Simulation summary

Crystal & Symmetry & Method & Remark & Result & observed \\
\hline
BaCaSi & Pnma & r²SCAN & - & formation energy per atom -0.5 eV per atom & - \\
SrOsO5 & P212121 & G₀W₀@r²SCAN & - & computed G₀W₀ quasiparticle band gap 3.17 eV & - \\
WS2 with Nb impurities at 10^20.4 cm⁻³, grown at 950 °C under conditions corresponding to 0.65 on a scale from anion-poor (0) to anion-rich (1) & - & VASP (PBEsol) & an upper limit & log₁₀(compensating charge density/cm⁻³) 12 & - \\
TiCd & P4/nmm & GGA-PBE & - & volume 19 Å³ per atom & volume = 18.88 Å³/atom (diffraction) \\
Ba2Be3B2O8 & R32 & r²SCAN & - & hole self-trapping energy 0.61 eV; depth of the hole polaron level 1.76 eV & - \\
Li2RhPb(331) & F-43m & r²SCAN+rVV10 & - & surface energy per unit area 1.0 J m⁻² & - \\
BaY2In3(110) & P4/mmm & GGA-PBE & - & surface energy per unit area 0.7 J m⁻² & - \\
strained Al16Ga28In4N48:C with ε = +2% & - & VASP (PBEsol, Makov-Payne) & - & depth of the thermodynamic transition level ε(+/−) -0.560 eV; effective electron correlation energy U 1.19 eV; Franck-Condon ionization energy 0.303 eV & - \\
La2CCl2 & Immm & r²SCAN+rVV10 & - & volume 26 Å³ per atom & - \\
SrScSb & I4/mmm & r²SCAN+rVV10 & the magnetic order is undecided & magnetization M 0.3 μ_B/atom & - \\
BaOsO5 & P4 & r²SCAN+rVV10 & - & ρ_calc 6.36 g/cc; formation energy ΔEcp relative to the most competing phases 92 meV per atom; E_coh 5.26 eV per atom & - \\
BaGaSn & P6_3/mmc & r²SCAN+rVV10 & - & volume 31 Å³ per atom & - \\
PtPb4 & P4/nbm & r²SCAN & - & magnetization M 0.0 μ_B/atom & - \\
Ba5Te2O11 & C2/m & HSE & - & computed bandgap 4.2 eV & - \\
RbTa2PSe2 & P6_3/mmc & r²SCAN+rVV10 & - & ρ_calc 8.62 g/cc; E_coh 5.43 eV per atom; DOS at EF 0.12 per eV per atom & - \\
Mg2Rh2PdSn4 & P3m1 & r²SCAN & - & magnetization M 0.0 μ_B/atom & - \\